crystal	symmetry	system	method	shear modulus (VRH average) [GPa]	Young's modulus (Voigt–Reuss–Hill average) [GPa]	C11 [GPa]	C12 [GPa]	C44 [GPa]	observed
cubic SrTiO3	Pm-3m	-	PET-OMAD-S (machine-learned potential)	112.2	277.1	328.2	96.87	110.0	shear modulus 116.78 GPa (perovskite, cubic, 298 K, Hill average of single-crystal constants, ultrasonic pulse), Young's modulus 267 GPa, C11 318.1 GPa (single crystal, 293 K, ultrasonic), C12 102 GPa (cubic, single crystal, 298 K), C44 120.8 GPa (cubic perovskite, single crystal, 295 K, resonant ultrasound spectroscopy)
CdAl₂O₄	Fd3̄m	keeping the ZnAl₂O₄ lattice	DFT (PBE)	58.34	163.2	307.8	250.3	93.37	-